formula	space group	system	theory	remark	result	observed
PdNiZnIn	F-43m	(110) surface, 4.3 Å film	r2SCAN	-	mean distance to the nearest neighbour 2.537 Å; distance between the film's outermost nuclei 2.773 Å; shortest distance between two atoms 2.459 Å	-
CdHg₄Se₂Te₃(11-20) surface	#160	9.0 Å slab	PBEsol	-	electron affinity 4.42 eV	-
PdN2O6	P21/c	sheet, 1 layer	rVV10	-	computed band gap 1.52 eV	-
La₂Pd₄GeAs₃	#115	neutral Va_Pd (site 3 of 3), supercell size: 30 atoms, reference: pure elements	rev-vdW-DF2	doubtful: it includes the strain energy of another functional's geometry	formation energy 1.11 eV	-
YRhBC	#129	neutral Va_Rh, supercell size: 32 atoms, reference: pure elements	HSE06	doubtful: it includes the strain energy of another functional's geometry	formation energy 0.92 eV	-
TiNb2WAl12	Cmm2	neutral Nb vacancy (site 1 of 2), 48-atom cell, from the pure elements	PBEsol	-	formation energy 2.52 eV	-
barium titanium tin oxide (Ba₃Ti₂SnO₉)	#164	neutral Va_Ba (site 2 of 2), 30 atoms per supercell	PBEsol	-	net spin moment of the cell 1.955 μB; largest spin moment on one atom 0.291 μB	-
ZnCN₂	#5	Ge_N, 1-in-16 replacement	HSE06	-	computed widest gap near the Fermi level 1.578 eV; computed gap between filled and empty levels 1.307 eV; net spin moment of the cell 1 μB; largest spin moment on one atom 0.119 μB	undoped ZnCN2 (I-42d): band gap 4.32 eV (indirect gap)